At the PET-OMat-S (machine-learned potential) level, 8H-zinc sulphide shows a mean atomic volume of 20 Å^3/atom. When it is measured, the volume is 19.71 Å³/atom (8-layer polytype, diffraction).

According to GFN1-xTB (tight binding), NiAs-type AlAs (P63/mmc) (remark: doubtful: it relaxed to a cell whose proportions differ from the given one's by over 8%) has a mean atomic volume of 17 Å^3/atom. Experiment gives AlAs (F-43m) a volume of 22.67 Å³/atom (diffraction).

According to PET-OMAD-S (machine-learned potential), Ta3VSe10 (Amm2) (remark: without LO-TO splitting) has a maximum zone-center phonon frequency (no LO-TO splitting) of 356 cm^-1.

At the PBE level, TaN (tantalum mononitride) (P6_3/mmc) shows a mean atomic volume of 11 Å^3/atom. As measured, it has a volume of 9.89 Å³/atom (diffraction).

At the PET-OMAD-S (machine-learned potential) level, ordered Sn0.5Si0.5O2 (P2_1/c) (+2.4% biaxial strain in the (001) plane) shows a ΔE vs. the undeformed cell of 12.52 meV per atom and a ⟨σ_∥⟩ (tension positive) of 8.131 GPa.

At the PET-OMat-S (machine-learned potential) level, AuGaTe2 (R-3m) shows a bulk modulus B of 56 GPa.

At the PBE level, Co2OS (P-6m2) (at 10 GPa) shows a mean atomic volume of 10 Å^3/atom.

According to LDA, Cd5SeTe4 (I-4) (+3% uniaxial strain along [110]) has a m_e* of 0.04 m₀.

According to LDA, ordered Sc0.5Al0.5N (R-3m) (-1% biaxial strain in the (0001) plane) has a directional harmonic mean hole mass ⟨1/m_h*⟩⁻¹ of 0.446 m₀, a ΔE vs. the undeformed cell of 3.751 meV per atom and a ⟨σ_∥⟩ (tension positive) of -6.150 GPa.

At the PET-OMat-S (machine-learned potential) level, NiAl (R-3m) shows an E_f of -0.4 eV/atom. Measurements on NiAl (CsCl type, Pm-3m) find a formation enthalpy of -28.3 kcal/mol (298 K).

At the PBE+U level, EuHgSe2 (Pmc21) shows a mean atomic volume of 29 Å^3/atom.

According to r²SCAN, BaSrTi2O6 (P4/mmm) has a m_e* of 0.62 m₀.

At the MACE-MPA-0 (machine-learned potential) level, Ta10Ge3Si3 (Fmm2) (remark: without LO-TO splitting) shows a maximum zone-center phonon frequency (no LO-TO splitting) of 412 cm^-1.

According to PBEsol, ThCu2Ge2 (I4/mmm) (remark: without LO-TO splitting) has a maximum zone-center phonon frequency (no LO-TO splitting) of 252 cm^-1.

At the PBE level, anatase-type ZrO2 (I41/amd) (on the lattice of SnO2) shows a lowest zone-centre optic mode frequency (negative when imaginary) of 133.7 cm^-1.

According to PBE+D3, ZnSe (zinc(II) selenide) (P6_222) has a mean atomic volume of 21 Å^3/atom. In the lab, ZnSe (F-43m) shows a volume of 22.76 Å³/atom (diffraction).

At the MACE-MPA-0 (machine-learned potential) level, Ba2PbNbO6 (P4/mmm) shows a bulk modulus B of 113 GPa.

At the PBEsol level, CuGaO2 (P3m1) shows a net spin moment of 0.0 Bohr magnetons per atom.

According to r²SCAN, Hf3Si3N8 (P-6) has a m_e* of 0.44 m₀.

According to PBE, Mg7ZnO8 (P2/m) (+1.5% biaxial strain in the (010) plane) has a maximum distance from O to its first-shell neighbors of 2.191 Å and a lattice strain perpendicular to the (010) planes of -0.644 %.

At the MACE-MPA-0 (machine-learned potential) level, KTlCl2 (P-3m1) (remark: without LO-TO splitting) shows a maximum zone-center phonon frequency (no LO-TO splitting) of 150 cm^-1.

At the PBEsol level, ordered NaBr0.75Cl0.25 (Pm-3m) (+1% biaxial strain in the (001) plane) shows a m_e* of 0.33 m₀.

According to HSE06@PBE, α-aluminum oxide (at 5 GPa) has a computed band gap of 8.2 eV. Experiment gives Al2O3 (α, R-3c) at ambient pressure a band gap of 8.8 eV (direct).

According to SCAN, In4CN3 (Pm-3m) (on the lattice of Hf4CN3) has an electronic density of states near the Fermi level (within about 0.2 eV) of 0.272 states/eV per atom.